First-principles data

According to hybrid DFT (HSE06), VGdO₄ (I4₁/amd) (remark: without scattering by spins) has an a-axis lattice thermal conductivity at 300 K (BTE, HSE06) of 7.10 W m-1 K-1, a lattice contribution to the thermal conductivity along b at 300 K (Boltzmann transport, HSE06 hybrid functional) of 7.10 W m-1 K-1, a c-axis κl at T = 300 K obtained by solving the BTE at the HSE06 level of 8.93 W m-1 K-1, a mean phonon thermal conductivity κph at 300 K for isotopically pure material (Boltzmann transport, HSE06) of 7.74 W m-1 K-1 and a highest principal lattice thermal conductivity at 300 K from the Peierls–Boltzmann equation with the HSE06 hybrid functional of 8.93 W m-1 K-1. In experiments on it, the thermal conductivity is 8.5 W/(m K) (in the basal plane, 295 K, quasi-one-dimensional flash method) and the thermal conductivity is 12.3 W/(m K) (along c, 300 K, steady-state longitudinal heat flow).